We ran HSE06@PBE on the (001) surface of diamond cubic Si (Fd-3m) (16.3 Å film, hydrogen-capped) and found that its computed smallest direct gap is 1.519 eV. Experimentally, bulk Si (Fd-3m) has a smallest direct gap of 3.4 eV (298 K, at Γ).
When the (110) surface of CaH2 (Fm-3m) (5.7 Å film) is calculated with WC, the computed smallest direct gap is 1.306 eV.
When ZB InP is calculated with PBE0@PBE, the computed smallest direct gap is 2.170 eV. As measured, InP (F-43m) has a band gap of 1.35 eV (300 K).
We ran HSE06@PBE on a (11-20)-oriented In2GaAlN4 surface (P3m1) (6.7 Å thick layer) and found that its computed smallest direct gap is 1.891 eV.
When ordered ZnS0.5Se0.5 (R3m) is calculated with HSE, the computed smallest direct gap is 2.710 eV.
We ran LDA on ordered Mg0.5Cd0.5Te (P3m1) and found that its computed smallest direct gap is 1.125 eV.
When a (10-10)-oriented wurtzite AlP surface (13.4 Å thick layer) is calculated with HSE06@PBE, the computed smallest direct gap is 2.700 eV. Experiment gives bulk AlP (cubic, F-43m) a smallest direct gap of 3.6 eV (4.2 K, at Γ point).
When a (11-20)-oriented ordered Ga0.75Al0.25N surface (P3m1) (7.9 Å thick layer) is calculated with PBE0@PBE, the computed smallest direct gap is 3.927 eV. As measured, Ga0.75Al0.25N (alloy, P63mc) has a band gap of 3.95 eV (film, 106 nm, 300 K, spectroscopic ellipsometry).
We ran HSE06+D3(BJ) on the (11-20) surface of Be2BiI (P3m1) (4.1 Å film) (remark: doubtful: the cells may differ in a second way, such as a distortion that only some of them made, so their differences needn't come from the stated change) and found that its computed smallest direct gap is 2.995 eV.
We ran GGA-PBEsol on ordered Cd0.5Hg0.5S (P3m1) and found that its computed smallest direct gap is 0.164 eV.
We ran PBE+D3(BJ) on the (010) surface of CdHgZnS3 (Imm2) (7.9 Å film) and found that its computed smallest direct gap is 1.395 eV.
We ran GGA-PBE on a (11-20)-oriented Si2CGe surface (P3m1) (7.0 Å thick layer) (remark: doubtful: the gap is so narrow that the bands may be crossed or inverted) and found that its computed smallest direct gap is 0.261 eV.
We ran LDA on a (10-10)-oriented wurtzite ZnSe surface (P6_3mc) (3.5 Å thick layer) and found that its computed smallest direct gap is 2.177 eV. Experimentally, bulk ZnSe (wurtzite, P63mc) has a band gap of 2.83 eV (300 K, direct).
We ran revPBE+D3(BJ) on a sheet of Sn2NBr (Pmn21) (1 layer) and found that its computed smallest direct gap is 0.723 eV.
We ran HSE06@PBE on MoSeTe (P6_3mc) and found that its computed smallest direct gap is 1.832 eV.
When beta-MgCl2 (P-3m1) is calculated with rev-vdW-DF2, the computed smallest direct gap is 5.373 eV. As measured, MgCl2 (R-3m) has a band gap of 9.2 eV.